Computed values

AlInP2 (P-3m1) was studied in optB88-vdW, where its D(E) averaged from about 0.2 eV below to about 0.2 eV above EF equals 0.403 states/eV per atom.
Mn2LaGe2 (I4/mmm) was studied in AM05, where its D(E) averaged from about 0.2 eV below to about 0.2 eV above EF equals 0.646 states/eV per atom, its near-EF spin polarization equals -20.92 % and its maximum local spin moment equals 2.074 μ_B. As measured, it has an ordered moment of 3.13 μB (ThCr2Si2-type tetragonal, for Mn, 28 K, powder neutron diffraction).
ReRu9 (P-6m2) was studied in DFT-LDA, where its D(E) averaged from about 0.2 eV below to about 0.2 eV above EF equals 0.780 states/eV per atom.
Within r²SCAN+rVV10, InAg (P-6m2) (+3% biaxial strain in the (0001) plane) is found to have a D(E) averaged from about 0.2 eV below to about 0.2 eV above EF of 0.290 states/eV per atom, an average Fermi velocity of 11.81 10⁵ m/s and a direction-averaged in-plane stress σip (positive for tension) of 2.432 GPa.